DFT results

formula; space group; theory; remark; volume per atom [A^3/atom]; observed
Sr2Pb2S2TeSe; Pm; HSE06; -; 30.2; -
Nb3Ni; Pm-3n; r2SCAN; -; 16.3; -
La2ScTe2S2; I4/mmm; r2SCAN; -; 27.5; -
silver gallium telluride; P21/c; r²SCAN+rVV10; -; 29.4; AgGaTe2 (I-42d): volume 29.51 Å³/atom (diffraction)
CsRbH2Br4; I422; r2SCAN; -; 33.0; -
Yb2O2Se; P-3m1; LAK; -; 16.6; volume 16.41 Å³/atom (diffraction)
Ga2I3; P21/c; MACE-MPA-0 (machine-learned potential); -; 42.1; volume 37.40 Å³/atom (diffraction)
In3NSb2; I-4m2; PET-OMat-S (machine-learned potential); -; 28.3; -
MgNi5As2; C2/m; PBEsol; -; 13.0; -
TiNb5Co6; Immm; r2SCAN; -; 13.7; -
Hf3TaSiGe; Aem2; HISS; -; 18.0; -
MgRh4Zn3; R-3m; r²SCAN+rVV10; -; 13.5; -
ZnTaVO6; Cm; PBEsol; -; 11.6; -
Mg5Rh6Sn; Cmmm; r²SCAN+D3(BJ); -; 14.7; -
ScTi3AsP; Amm2; PET-OMAD-S (machine-learned potential); -; 15.8; -
PdAuCu2Sn2; Imma; r2SCAN; -; 17.5; -
TaNbN; P21/m; optB88-vdW; -; 13.7; -
Pb2Bi2S5; P-3m1; rev-vdW-DF2; -; 26.2; -
Y2Ni4AlGe3; P-4m2; HSE06; -; 15.8; -
La3Cu4Al3In; R3m; PET-OMat-S (machine-learned potential); -; 21.3; -
rubidium tetrathioarsenate; I-43m; HSE06; -; 32.6; -
Ti2V4MoWSi4; Cm; BEEF-vdW; -; 14.1; -
Fe4Ir4Mn4Al3Ga; P-43m; HSE06; doubtful; 14.0; -
B1 indium(III) arsenide; -; GFN1-xTB (tight binding); -; 19.4; InAs (F-43m): volume 27.79 Å³/atom (diffraction)